First-principles data

r²SCAN predicts that the (100) facet of tetragonal YbAg$_{2}$Si$_{2}$ [I4/mmm, No. 139] (8.3 Å thin film) has a workfunction of 4.05 eV.
PBEsol gives a Bi-on-Si substitution in Cr3Si-type Nb$_{3}$Si (12.5% Bi doping) a DOS within ~0.4 eV of E$_{F}$ of 1.028 states/eV per atom.
r²SCAN predicts that a Li-on-Pd substitution in tetragonal Ti$_{2}$Pd$_{2}$Ni$_{2}$InAl [P$\bar{4}$m2, No. 115] (on 1 of 8 sublattice sites) has a DOS within ~0.4 eV of E$_{F}$ of 0.699 states/eV per atom.
r2SCAN+rVV10 gives a two-dimensional structure of orthorhombic germanium(II) sulfide (4-layer) an ionization energy of 5.00 eV. As measured, GeS (orthorhombic (GeS-type, Pnma)) has an ionisation energy of 5.7 eV (photoemission).
EAM (force field) gives the (001) surface of PtAu8 [I4/mmm] (4.1 Å film) a surface energy γ of 1.12 J/m2.
OFR2 predicts that rhombohedral Ti$_{3}$VO$_{6}$ [R3, No. 146] (remark: doubtful: it includes the strain energy of another functional's geometry) has a mixing enthalpy with respect to R$\bar{3}$c V$_{2}$O$_{3}$ and R$\bar{3}$c Ti$_{2}$O$_{3}$ of -29.28 meV/atom.
PBEsol predicts that a neutral Ga-on-In antisite (site 4 of 4) in In4GaBAs6 [P1] (36-atom cell, from the pure elements) has an E$_{form}$ of -0.37 eV.
PBEsol predicts that the (10$\bar{1}$0) facet of hexagonal PdPtGe [P6$_{3}$mc, No. 186] (7.1 Å thin film) has a surface energy γ of 1.86 J/m2.